Calculated properties

Task: estimate the PET-OMat-S+D3(BJ) (machine-learned potential) result for Al2TeSe in R3m.
Answer: atomic volume 27 Å3/atom

Task: estimate the DFT-r2SCAN result for the Nb-Co-Pt compound NbCo2Pt in P4/mmm.
Answer: total magnetic moment per atom 0.2 Bohr magnetons per atom

Task: estimate the DFT-PBEsol result for HfSiC2 in P6_3mc (+1.6% biaxial strain in the (0001) plane, other dimensions held).
Answer: electron band mass 0.33 mₑ

Task: estimate the PBE0 result for gallium scandium nitride (GaScN2) in P-6m2.
Answer: computed VBM–CBM gap 2.3 eV

Q: What does WC give for strontium titanium trioxide (SrTiO3) in R3m?
A: The computed VBM–CBM gap is 2.1 eV.
When SrTiO3 (perovskite) is measured, the band gap is 3.2 eV (approximate value).

Task: estimate the PBE+D3(BJ) result for epsilon-indium(II) selenide.
Answer: computed direct band gap 0.277 eV
As measured, InSe (P-6m2) has a band gap of 1.31 eV (4 K, near-band-edge photoluminescence peak).

Q: What does HSE06@PBE give for CsPbIClBr in Pmmm (+4.5% shear strain between [010] and [100])?
A: The computed VBM–CBM gap is 1.9 eV.

Q: What does DFT (LDA) give for NiCoF2Cl2 in Cmmm?
A: The atomic volume is 13 Å3/atom.

Q: What does DFT-PBE give for a sheet of GeSSe (remark: doubtful)?
A: The ionisation energy is 5.7 eV.

Q: What does DFT-PBEsol give for sodium tin arsenide (NaSn2As2) in R-3m (+1.5% biaxial strain in the (0001) plane)?
A: The atomic volume is 26 Å3/atom.
Experimentally, unstrained NaSn2As2 (R-3m) has a volume of 25.55 Å³/atom (diffraction).

Q: What does DFT-PBE give for rorisite (CaFCl) in P4/nmm?
A: The G_Hill is 22.39 GPa, the Young's modulus E in the Hill approximation is 57.86 GPa, the elastic stiffness coefficient c11 is 95.66 GPa, the elastic stiffness coefficient c12 is 32.11 GPa and the elastic stiffness coefficient c13 is 38.85 GPa.

Task: estimate the DFT-PBEsol result for the Mn-Fe-Ni compound MnFeNi6 in P4/mmm.
Answer: atomic volume 11 Å3/atom

Task: estimate the DFT-PBEsol result for BaPbZr2O6 in Amm2 (-1% biaxial strain in the (100) plane).
Answer: longest O bond length in the first coordination shell 2.367 Å and out-of-plane strain ε⊥ for the (100) orientation 0.598 %

Task: estimate the DFT-r2SCAN result for lead cadmium iodide (Pb2CdI6) in P3m1.
Answer: computed direct band gap 2.570 eV

Task: estimate the DFT-PBEsol result for a sheet of HSnPO3 (+2.25% uniaxial strain in its plane, at right angles to a shortest lattice vector).
Answer: direction-averaged hole mass mh (harmonic mean) 1.455 mₑ, strain energy -0.083 meV per atom and uniaxial stress (tension positive) 0.195 N/m

Q: What does AM05 give for Fe2Pt2Pd3 in I4/mmm?
A: The computed VBM–CBM gap is 0.0 eV.

Task: estimate the PBE+D3(BJ) result for dibismuth tritelluride (Bi2Te3) in R-3m.
Answer: unit-cell edge length a 4.387 Å, lattice parameter c 30.28 Å, D_calc 7.905 g/cc, nearest-neighbor distance averaged over all atoms 3.103 Å, minimum first-shell coordination distance d_min of Te 3.069 Å and longest Te bond length in the first coordination shell 3.242 Å
Measurements on it find a = 4.383, c = 30.487 Å (293 K, maximum-melting composition, slightly Bi-rich) and a density of 7.815 g/cm³ (tellurobismuthite).

Task: estimate the SevenNet-l3i5+D3(BJ) (machine-learned potential) result for HT-clinoenstatite magnesium metasilicate.
Answer: heat of formation -2.9 eV/atom
As measured, MgSiO3 (enstatite, Pbca) has a formation enthalpy of -1547.8 kJ/mol (298 K).

Task: estimate the DFT-PBEsol result for Y2TaNbO8 in C2 (+2.4% uniaxial strain along [100], other dimensions held).
Answer: computed direct band gap 3.881 eV

Task: estimate the DFT-PBE result for scandium aluminum nitride (ScAlN2) in P3m1 (+2.4% uniaxial strain along [11-20]) (remark: without LO-TO splitting).
Answer: ω_max(Γ) 648 cm⁻¹

Q: What does PET-OMat-S (machine-learned potential) give for the Ag-In compound Ag7In3 in C2?
A: The heat of formation is -0.1 eV/atom.

Q: What does DFT-PBEsol give for aluminum gallium oxide (AlGa3O6) in Cm (+2% biaxial strain in the (010) plane)?
A: The unit-cell edge length a is 12.39 Å, the lattice parameter b is 2.976 Å, the lattice parameter c is 5.892 Å, the D_calc is 5.231 g/cc, the nearest-neighbor distance averaged over all atoms is 1.876 Å and the minimum first-shell coordination distance d_min of O is 1.844 Å.

Task: estimate the LAK result for tin germanide (SnGe) in Pmma (-0.8% uniaxial strain along [100]) (remark: doubtful).
Answer: DOS within ~0.2 eV of EF 0.053 states/eV per atom

Task: estimate the PET-OMat-S (machine-learned potential) result for TiSn3S4Te4 in R3m (-1.6% biaxial strain in the (0001) plane).
Answer: atomic volume 28 Å3/atom

Task: estimate the optB88-vdW result for RuIrGeSi in P4mm (+1% biaxial strain in the (001) plane).
Answer: atomic volume 14 Å3/atom

Q: What does DFT-r2SCAN give for manganese iron oxide (MnFeO3) in R3c (at 6 GPa)?
A: The total magnetic moment per atom is 1.2 Bohr magnetons per atom.

Q: What does DFT-r2SCAN give for Pb4Sb2S5Te2 in R-3m (-1.6% uniaxial strain along [1-100])?
A: The direction-averaged hole mass mh (harmonic mean) is 0.139 mₑ.

Q: What does DFT-PBEsol give for Si2CGe in R3m?
A: The DOS within ~0.2 eV of EF is 0.219 states/eV per atom.

Task: estimate the DFT-PBE result for Ta2N2PI in Pc.
Answer: average nearest-neighbor distance at the 2-coordinate I site 2.947 Å

Task: estimate the DFT-r2SCAN result for the Ir-Rh compound IrRh in Pmmm.
Answer: unit-cell edge length a 2.707 Å, lattice parameter b 3.831 Å, lattice parameter c 8.116 Å, D_calc 17.47 g/cc and nearest-neighbor distance averaged over all atoms 2.699 Å

Q: What does DFT-r2SCAN give for fcc calcium metal?
A: The DOS within ~0.2 eV of EF is 1.196 states/eV per atom.

Task: estimate the DFT-r2SCAN result for a sheet of TiSn2S3Se3 (-0.5% uniaxial strain along a shortest lattice vector).
Answer: nearest-neighbor distance averaged over all atoms 2.528 Å, height difference Δz between the highest and lowest atoms 2.953 Å, minimum first-shell coordination distance d_min of S 2.392 Å, longest S bond length in the first coordination shell 2.627 Å and resulting in-plane strain in the transverse direction 0.160 %